First-principles data

Task: estimate the WC result for MgIn2 [P-62m] (remark: doubtful).
Answer: density of states within about 0.2 eV of the Fermi energy 0.475 states/eV per atom

Task: estimate the BLYP result for AlHfTaO6 [P42nm] (remark: doubtful: it includes the strain energy of another functional's geometry).
Answer: formation energy from the elements -3.28 eV/atom

Task: estimate the r2SCAN+D4+SOC result for Cd4STe3 [I-42m].
Answer: m_h* (harmonic average over directions) 0.200 m_e

Q: What does PBEsol give for triclinic TaNbW₂BC [P1]?
A: The formation energy from the elements is -0.35 eV/atom.

Task: estimate the B1WC result for tetragonal K₂Mg₂AsSb [P4mm].
Answer: theoretical smallest direct gap 1.860 eV

Task: estimate the HSE06 result for tetragonal Sr₄SnP [P4/mmm].
Answer: density of states within about 0.2 eV of the Fermi energy 0.379 states/eV per atom

Task: estimate the r2SCAN result for La2Mn2O3Se2 [I4/mmm].
Answer: maximum atom-resolved spin moment 4.112 Bohr magnetons
Experimentally, La2Mn2O3Se2 (I4/mmm) has an ordered moment of 4.5 μB (tetragonal layered, for Mn, neutron powder diffraction).

Task: estimate the r2SCAN+rVV10 result for trigonal ZrTi₃S₇Se [P3m1].
Answer: ρ_calc 3.627 g/cm³, mean nearest-neighbour distance 2.469 Å, a 3.499 Å, lattice constant c 23.24 Å and average nearest-neighbor distance at the 6-coordinate Ti site 2.458 Å

Q: What does PBEsol give for monoclinic Ta₃Ag₂Au [C2/m]?
A: The theoretical band gap is 0.00 eV.

Task: estimate the r2SCAN result for trigonal Al₂TaC₃ [P-3m1] (under biaxial strain of -1% in the (10-10) plane).
Answer: wavenumber of the lowest-lying optical phonon at the Brillouin zone centre (negative if imaginary) 60.49 cm⁻¹

Q: What does BEEF-vdW give for L12 VPt₃?
A: The wavenumber of the lowest-lying optical phonon at the Brillouin zone centre (negative if imaginary) is 105.7 cm⁻¹.

Task: estimate the PET-OMat-S (machine-learned potential) result for tetragonal V₈Au [I4/mmm].
Answer: wavenumber of the lowest-lying optical phonon at the Brillouin zone centre (negative if imaginary) 107.0 cm⁻¹